Simulation summary

Sn2(SO4)3 (R-3) | r2SCAN+rVV10 | Sn RMS displacement per axis at 0 K 0.038 Å | S RMS displacement per axis at 0 K 0.043 Å | O RMS displacement per axis at 0 K 0.064 Å
K₅ThF₉ (Cmc2₁) | r²SCAN | F_vib(50 K) 35 meV/atom | F_vib(100 K) 31 meV/atom | F_vib(200 K) 12 meV/atom | F_vib(298 K) -16 meV/atom | F_vib(600 K) -147 meV/atom | F_vib(1000 K) -378 meV/atom
stannite-type Cu₂HgSnTe₄, temp. 300 K | r2SCAN+rVV10 | lattice thermal conductivity (κl) along [100] 2.8 W m-1 K-1 | κL,b 2.8 W m-1 K-1 | κ_lat (c axis) 1.9 W m-1 K-1 [experiment: thermal conductivity 1.1 W/(m K) (295 K, less the electrons' part, lattice part)]
SrPtGe (P2₁3), holes in the valence band | HSE06 + SOC | thermopower S with 1e+18 carriers/cm³ at 300 K 6 μV/K | thermopower S with 1e+19 carriers/cm³ at 300 K 6 μV/K | thermopower S with 1e+20 carriers/cm³ at 300 K 7 μV/K | thermopower S with 1e+21 carriers/cm³ at 300 K 7 μV/K
HgCd₃O₄ (Pmn2₁), electron carriers | r2SCAN + SOC (remark: The undoped crystal's own electrons and holes change the coefficient by 10 μV/K or more up to 10¹⁹ per cm³ at 300 K, up to 10¹⁹ at 600 K and up to 10¹⁹ at 900 K, and the second set's often at heavier doping and lower temperature too. Those values hang on the gap, and on giving electrons and holes the same relaxation time. r2SCAN usually makes a gap too narrow. HSE06 gives these bands a gap of 0.56 eV) | thermopower S with 1e+18 carriers/cm³ at 600 K -70 μV/K | thermopower S with 1e+19 carriers/cm³ at 600 K -78 μV/K | thermopower S with 1e+20 carriers/cm³ at 600 K -59 μV/K
YbOBr (P4/nmm) | r2SCAN+rVV10 | mean phonon frequency ⟨ω⟩ for Yb atoms 127 cm⁻¹ | mean phonon frequency ⟨ω⟩ for O atoms 456 cm⁻¹ | mean phonon frequency ⟨ω⟩ for Br atoms 100 cm⁻¹
BaSrCu₂S₂F₂ (P4mm) | r²SCAN | Ba RMS displacement per axis at 0 K 0.037 Å | Sr RMS displacement per axis at 0 K 0.041 Å | Cu RMS displacement per axis at 0 K 0.060 Å | S RMS displacement per axis at 0 K 0.053 Å | F RMS displacement per axis at 0 K 0.062 Å
Na2TeO4 (Pbcn), electrons | HSE06 + SOC | thermopower S with 1e+18 carriers/cm³ at 600 K -503 μV/K | thermopower S with 1e+19 carriers/cm³ at 600 K -307 μV/K | thermopower S with 1e+20 carriers/cm³ at 600 K -133 μV/K